Simulation summary

We ran HSE06@PBE on a 2D form of PbTe (lead(II) telluride) (fixed SnTe cell) and found that its calculated min. direct gap is 1.403 eV.
We ran r2SCAN on orthorhombic ordered Hf<sub>0.5</sub>Zr<sub>0.5</sub>O<sub>2</sub> (Pmmn) and found that its calculated min. direct gap is 4.785 eV.
When 3R-MoS2 (R3m) (+1% biaxial strain in the (0001) plane) is calculated with PBEsol, the calculated min. direct gap is 1.693 eV.
We ran r2SCAN on InAlPSb (Pmm2) (on the lattice of GaAlPSb) and found that its calculated min. direct gap is 0.889 eV.
When orthorhombic GeO<sub>6</sub>Si<sub>2</sub> (C222) (under biaxial strain of -1% in the (001) plane) is calculated with GLLB-SC, the calculated min. direct gap is 8.203 eV.
When tetragonal Ba<sub>4</sub>Bi<sub>3</sub>NaO (I4/mcm) (uniaxially strained by +3% along [001], zero transverse strain) is calculated with PBEsol, the calculated min. direct gap is 0.555 eV.
When tetragonal InKSe<sub>2</sub> (I-42d) (under biaxial strain of +2% in the (001) plane) is calculated with HSE06@PBE, the calculated min. direct gap is 1.958 eV. Experiment gives InKSe2 (C2/c) an optical gap of 2.71 eV (at an unstated temperature, from a Tauc plot of absorption, on a film).
When trigonal ordered WS<sub>1.75</sub>Se<sub>0.25</sub> (P3m1) (biaxially strained by +2.4% in the (0001) plane, cell otherwise fixed) is calculated with PBE+D3(BJ), the calculated min. direct gap is 1.041 eV.
We ran HSE06@PBE on a 2D form of Bi<sub>2</sub>InSb<sub>3</sub>Se<sub>9</sub> and found that its calculated min. direct gap is 1.322 eV.
We ran LDA on TiSnS4 (P-3m1) (+2.4% biaxial strain in the (0001) plane, other dimensions held) and found that its calculated min. direct gap is 0.331 eV.
We ran PBE0@PBE on a sheet of AuHO2 (+0.75% uniaxial strain along a shortest lattice vector) and found that its calculated min. direct gap is 4.174 eV.
We ran GW (G0W0@PBE) on cubic perovskite lanthanum aluminum oxide and found that its calculated min. direct gap is 4.958 eV. Experiment gives LaAlO3 (R-3c) a band gap of 5.6 eV (single crystal, optical measurement).
We ran HSE06@PBE on a sheet of Mg2SnBr6 (+3% biaxial strain in its plane) and found that its calculated min. direct gap is 3.929 eV.
We ran r2SCAN on cubic Al<sub>2</sub>LaO<sub>6</sub>Sc (Fm-3m) and found that its calculated min. direct gap is 2.138 eV.
When In8Te3Se3S2 (P3m1) is calculated with HSE06@PBE, the calculated min. direct gap is 0.599 eV.
When trigonal Al<sub>2</sub>HfMgO<sub>6</sub> (P-3m1) is calculated with HSE03, the calculated min. direct gap is 3.640 eV.